GGA-PBE run on NaGdF4 (space group I41/a) finished: calculated minimum direct band gap = 4.78 eV
HSE run on SnBr2 (space group C2221) finished: calculated minimum direct band gap = 2.70 eV; vs measured: SnBr2 (Pnma): band gap 3.4 eV
r²SCAN run on LuHO (space group P4/nmm) finished: calculated minimum direct band gap = 2.45 eV
r2SCAN+rVV10 run on perovskite CaMnO3 (space group Pnma) finished: calculated minimum direct band gap = 1.44 eV; vs measured: optical gap 1.55 eV (at room temperature, from the onset of optical conductivity)
r2SCAN+U run on NiCr(BO3)2 (space group P1) finished: calculated minimum direct band gap = 0.34 eV
HSE run on RbAuTiTe3 (space group P21/m) finished: calculated minimum direct band gap = 0.47 eV
r2SCAN+rVV10 run on VCl2F2 (space group I4/mmm) finished: calculated minimum direct band gap = 0.97 eV
r2SCAN+U run on FeOsO4 (space group I41md) finished: calculated minimum direct band gap = 0.24 eV
HSE run on CsLaCd2Te4 (space group P3m1) finished: calculated minimum direct band gap = 1.94 eV
GGA-PBE run on RbPF6 (space group Pnnm) finished: calculated minimum direct band gap = 7.17 eV
r²SCAN run on NaCrTe2 (space group R-3m) finished: calculated minimum direct band gap = 1.13 eV
HSE run on Rb3PtH5 (space group P4/mbm) finished: calculated minimum direct band gap = 4.20 eV
HSE run on AgScSe2 (space group R-3m) finished: calculated minimum direct band gap = 2.52 eV
HSE run on β-Ge3N4 finished: calculated minimum direct band gap = 3.74 eV, ρ = 5.29 g/cm^3; vs measured: Ge3N4 (phase not stated): density 5.2 g/cm³
HSE run on LiCrHfO4 (space group Imma) finished: calculated minimum direct band gap = 4.85 eV
HSE run on CsThTa2N5 (space group P4/mmm) finished: calculated minimum direct band gap = 0.72 eV
HSE run on Pr2MgO4 (space group Cmce) (remark: 4f levels left out) finished: calculated minimum direct band gap = 4.76 eV
PBE0 run on Cs2NaInF6 (space group Fm-3m) finished: calculated minimum direct band gap = 8.56 eV, ρ = 4.77 g/cm^3, signed distance to the hull of all other phases (positive above) = -33 meV atom⁻¹; vs measured: density 4.87 g/cm³ (K2NaCrF6 type, X-ray density)
HSE run on AgCuCl4 (space group P21/c) finished: calculated minimum direct band gap = 0.34 eV
r2SCAN+U run on NaCrVF6 (space group R3) finished: calculated minimum direct band gap = 2.30 eV
HSE06+D3 run on rutile TiO2 (space group P42/mnm) finished: calculated minimum direct band gap = 3.47 eV, ρ = 4.38 g/cm^3; vs measured: smallest direct gap 3.2 eV (rutile), density 4.2 g/cm³ (rutile)
r2SCAN+rVV10 run on CsK2P (space group F-43m) finished: calculated minimum direct band gap = 1.60 eV
r2SCAN+U run on Y3Fe5O12 garnet finished: calculated minimum direct band gap = 2.35 eV; vs measured: band gap 2.8 eV
HSE run on B2 CsH finished: calculated minimum direct band gap = 3.66 eV, ρ = 3.95 g/cm^3; vs measured: CsH (Fm-3m): band gap 4.4 eV (at zero pressure); CsH (cubic, Fm-3m): density 3.42 g/cm³ (298 K)
HSE run on chalcopyrite ZnSnAs2 (space group I-42d) finished: calculated minimum direct band gap = 0.70 eV; vs measured: band gap 0.73 eV (chalcopyrite, at Γ)
r2SCAN+U run on Fe2O(AsO4) (space group C2/c) finished: calculated minimum direct band gap = 1.02 eV
GGA-PBE run on Ba2CuO2Br (space group R-3m) finished: calculated minimum direct band gap = 2.32 eV
HSE run on KVCl3 (space group P63/mmc) finished: calculated minimum direct band gap = 4.40 eV
GGA-PBE run on Pb3O2(TeO3) (space group Cmc21) finished: calculated minimum direct band gap = 2.42 eV
r2SCAN+rVV10 run on LiTe (space group P42/mnm), no spin finished: calculated minimum direct band gap = 1.63 eV
GGA-PBE run on Cs2Au2Se3 (space group C2/c) finished: calculated minimum direct band gap = 1.47 eV
r2SCAN+U+rVV10 run on VCl3 (space group P63/mcm) finished: calculated minimum direct band gap = 1.53 eV; vs measured: VCl3 (R-3): band gap 2.08 eV (film, 1 layer, 4.3 K, scanning tunnelling spectroscopy)